Computed values

PBEsol predicts that Cd5Cu (No. 123) has an E_form of 0.04 eV per atom. RPA@r2SCAN predicts that NiNb (No. 51) has an E_form of -0.14 eV per atom. In the lab, Nb6.5Ni6.5 (alloy, R-3m) shows a formation enthalpy of -293.8 kJ/mol, or -0.2342 eV/atom (calorimetry). r2SCAN+rVV10 gives Ni2ZrHfSi4 (No. 99) an E_form of -0.67 eV per atom. PET-OMat-S (machine-learned potential) gives RhCoCr4 (No. 216) (superlattice, 1/1 stacking) an E_form of 0.12 eV per atom.